Calculated properties

LDA run on NiGe (nickel germanide), (100) surface slab, thickness t ≈ 8 Å finished: lattice constant a = 3.428 angstrom, lattice constant b = 5.677 angstrom, mean NN distance = 2.322 angstrom, out-of-plane distance between the outermost atoms = 7.062 angstrom
PBEsol run on scandium indium aluminum oxide ScInAl2O6 (No. 146), point defect Si_{Al} (site 1 of 2), dopant: Si, 25% finished: lattice constant a = 5.111 angstrom, c = 13.02 angstrom, average distance from the dopant site to its 6 nearest neighbors = 1.817 angstrom, volume change per atom = -1.547 %
r2SCAN run on GaAl5P3As3 (No. 156) finished: lattice constant a = 3.939 angstrom, c = 19.30 angstrom
r2SCAN run on sillimanite (Al2SiO5), point defect Cd_{Al} (6-fold site), on 1 of 8 sublattice sites finished: lattice constant a = 7.835 angstrom, lattice constant b = 5.867 angstrom, c = 7.604 angstrom, average distance from the dopant site to its 6 nearest neighbors = 2.167 angstrom, volume change per atom = 5.355 %
PBE run on V3Ga (vanadium-gallium) (No. 65) finished: lattice constant a = 3.194 angstrom, lattice constant b = 4.111 angstrom, c = 8.441 angstrom, ρ_calc = 6.667 g/cm³, mean NN distance = 2.603 angstrom, shortest interatomic distance = 2.603 angstrom; vs measured: V3Ga (A15 (Cr3Si type), Pm-3n): density 6.6 g/cm³
PBEsol run on C14 SrMg2 (No. 194) finished: lattice constant a = 6.416 angstrom, c = 10.24 angstrom, ρ_calc = 2.477 g/cm³, mean NN distance = 3.336 angstrom, shortest interatomic distance = 3.165 angstrom; vs measured: a = 6.426, c = 10.473 Å (C14)
PBE run on TeO2 (P43212) finished: lattice constant a = 4.976 angstrom, c = 7.627 angstrom; vs measured: a = 4.811, c = 7.613 Å (powder X-ray diffraction)
r2SCAN run on TiTa2NbAl12 (Pmmm) finished: lattice constant a = 3.825 angstrom, lattice constant b = 7.660 angstrom, c = 8.546 angstrom